First-principles data

We ran PBE+SOC on a two-dimensional crystal of MoReS2Se2 (remark: doubtful) and found that its workfunction is 4.7 eV.
When Ca4As2Se [P-6m2] is calculated with optB88-vdW, the V/N is 37 Å^3/atom.
When Ge2SSe [Pmn21] is calculated with rVV10, the calculated minimum direct energy gap is 1.150 eV. When Ge2SSe (alloy, Pnma) is measured, the smallest direct gap is 1.38 eV (polarised absorption and photoreflectance).
We ran PBE+D3(BJ) on a two-dimensional crystal of BiSbSeTe2 (remark: doubtful) and found that its ionization potential is 5.1 eV.
We ran PBE on SnSi3C4 [Amm2] (+4.5% uniaxial strain along [001]) and found that its V/N is 12 Å^3/atom.
We ran GFN1-xTB (tight binding) on brookite TiO2 (-1.5% [010] uniaxial strain) and found that its calculated band gap is 2.1 eV. In the lab, unstrained TiO2 (brookite, Pbca) shows a band gap of 3.0 eV.
We ran revPBE on hexagonal WSi2 [P6222] (-4.5% biaxial strain in the (0001) plane) and found that its E(ε) − E(0) is 83.66 meV per atom and its half-trace of the in-plane stress tensor (compression negative) is -24.11 GPa.
We ran PBEsol on VGa2 [P6422] and found that its heat of formation is -0.1 eV per atom.
We ran LDA on HfSi [Cmmm] and found that its N(E) within ~0.2 eV of EF is 0.416 states/eV per atom.
We ran rigid-ion Morse (force field) on BaSrTiSnO6 [P42/mmc] and found that its compression modulus is 160 GPa.
We ran PET-OMAD-S (machine-learned potential) on AgAl [R-3m] ((0001) plane strained biaxially by -1.2%) and found that its E(ε) − E(0) is 4.188 meV per atom and its half-trace of the in-plane stress tensor (compression negative) is -3.034 GPa.
When β-Zn2V2O7 [C2/m] (+3% biaxial strain in the (010) plane) is calculated with PBE+U, the effective mass of electrons is 1.32 m₀.